crystal	symmetry	method	remark	formation energy [eV/atom]	experiment
BaPbTi2O6	P4/mmm	LAK	-	-3.1	-
CsBaInP₂	P4̄m2	GGA-PBEsol	-	-0.3	-
LiTaO3	Pnma	SevenNet-l3i5+D3(BJ) (machine-learned potential)	-	-2.7	LiTaO3 (rhombohedral, R3c): formation enthalpy -1416 kJ/mol (powder, 298 K, oxide melt solution calorimetry with thermochemical cycle)
Zr3N	P6322	RPBE	doubtful: it includes the strain energy of another functional's geometry	-0.9	-